First-principles data

carbon (space group R-3m) by rVV10 -> volume 9 Å³ per atom [expt.: C (Fd-3m): volume = 5.67 Å³/atom (313 K, diffraction)]
La2P (space group I4/mmm) by MACE-MPA-0 (machine-learned potential) -> volume 27 Å³ per atom
Al7 Co1 Cu6 (space group P2/m), +0.75% isotropic strain within the (001) plane by r²SCAN -> volume 13 Å³ per atom
Mo5 Ti3 (space group P4/mmm) by HSE06 -> volume 16 Å³ per atom
Cu1 Ni4 Pt3 (space group I4/mmm), P = 10 GPa by EAM (force field) -> volume 12 Å³ per atom
Co2 Cr1 Ge1 (space group P4/mmm), -1.6% isotropic strain within the (110) plane by PET-OMat-S (machine-learned potential) -> volume 12 Å³ per atom
C4H9NO4Se (space group Pc), P = 1 GPa by HSE06+D3 -> volume 9 Å³ per atom
Cu1 Ge1 Sn2 Sr1 (space group I4mm) by r2SCAN+rVV10 -> volume 23 Å³ per atom
Ge2 Ni1 Pd2 Pt1 (space group P-4m2) by MACE-MPA-0 (machine-learned potential) -> volume 15 Å³ per atom
Au4 Eu2 Ga1 Ge3 (space group P-4m2) by MACE-MPA-0 (machine-learned potential) -> volume 22 Å³ per atom
Ir1 K1 Te2 (space group R-3m) by PBEsol -> volume 27 Å³ per atom
Pb1 Pd7 (space group Fm-3m) by r²SCAN -> volume 16 Å³ per atom
La2 Os1 Rh1 Si4 (space group Amm2), +1% uniaxial deformation along [100] by PET-OMAD-S (machine-learned potential) -> volume 19 Å³ per atom
Hf2 O8 Ti1 Zr1 (space group C2/m), +1.5% isotropic strain within the (001) plane by r²SCAN -> volume 12 Å³ per atom
Cu1 Ga4 Ni5 (space group P4/mmm) by r²SCAN -> volume 12 Å³ per atom
arsenic dioxide (space group Pmna) by r2SCAN+D3(BJ) -> volume 13 Å³ per atom [expt.: AsO2 (Pnma): volume = 13.63 Å³/atom (diffraction)]
Co1 Cu5 Pt1 (space group R3m), -1.2% isotropic strain within the (0001) plane by PBEsol -> volume 12 Å³ per atom
HfZr3Pb2As2 (space group P-3m1), P-3m1 order with 0% unlike pairs by PBEsol -> volume 22 Å³ per atom
Cd3 Fe2 Y4 (space group P2/m) by PBEsol -> volume 22 Å³ per atom
zinc(II) selenide by LDA -> volume 22 Å³ per atom [expt.: volume = 22.55 Å³/atom (diffraction)]
MgRuCo2C (space group P4/mmm), +3% biaxial strain in the (001) plane by SevenNet-0 (machine-learned potential) -> volume 12 Å³ per atom
Cs2SeS2 (space group Cmc21), -3% uniaxial strain along [001] by PBEsol -> volume 33 Å³ per atom
Cs4RbKSb2 (space group P-6m2) by PBEsol -> volume 50 Å³ per atom
Ca3 Po4 Sr1 (space group Pm-3m), +0.5% isotropic strain within the (110) plane by PBEsol -> volume 35 Å³ per atom